DFT results

rock salt sodium fluoride by rev-vdW-DF2 -> formation energy from the elements -2.8 eV per atom; vs expt.: formation enthalpy = -136 kcal/mol, or -2.949 eV/atom (NaCl type, 298 K)
Tl2TeI6 (No. 14) by optB86b-vdW -> formation energy from the elements -0.4 eV per atom
rhenium trichloride (No. 166) by r2SCAN+rVV10 -> formation energy from the elements -0.9 eV per atom; vs expt.: formation enthalpy = -0.684 eV/atom (298 K)
sulvanite-type copper niobium sulfide by hybrid DFT (HSE06) -> formation energy from the elements -0.7 eV per atom
monoclinic lithium zirconate by hybrid DFT (HSE06) -> formation energy from the elements -2.8 eV per atom; vs expt.: formation enthalpy = -1760.2 kJ/mol (298.15 K)
osmium dioxide (No. 136) by r2SCAN0 -> formation energy from the elements -1.1 eV per atom; vs expt.: formation enthalpy = -70.4 kcal/mol (298 K)
orthorhombic silver chromate by revPBE (remark: it relaxed far from the starting structure) -> formation energy from the elements -1.0 eV per atom; vs expt.: formation enthalpy = -731.5 kJ/mol (298 K, Barin's thermochemical tables)
palmierite-type strontium phosphate by DFT (LDA) -> formation energy from the elements -3.3 eV per atom; vs expt.: formation enthalpy = -985.4 kcal/mol (298 K)
beta-HfB2O5 by PBE0 -> formation energy from the elements -2.9 eV per atom
thorium oxyselenide (No. 129) by r2SCAN, corrected for spin-orbit coupling -> formation energy from the elements -3.2 eV per atom
rubidium carbonate (No. 14) by DFT (r2SCAN) -> formation energy from the elements -1.9 eV per atom; vs expt.: formation enthalpy = -1128 kJ/mol (298 K)
thorium(IV) nitride (No. 166) by HSE06+D3 -> formation energy from the elements -1.8 eV per atom; vs expt.: formation enthalpy = -1290 kJ/mol, or -1.91 eV/atom (298 K)
Cr2AlC MAX phase (P63/mmc) by r2SCAN+D3 -> formation energy from the elements -0.1 eV per atom
δ-niobium nitride by vdW-DF3-opt2 -> formation energy from the elements -1.2 eV per atom; vs expt.: NbN (phase not stated): formation enthalpy = -59 kcal/mol, or -1.28 eV/atom (298 K)
Li3NiCoMnO6 (C2) by optB88-vdW -> formation energy from the elements -1.8 eV per atom
Mn-Sn compound Mn3Sn (No. 194) by HSEsol -> formation energy from the elements -0.1 eV per atom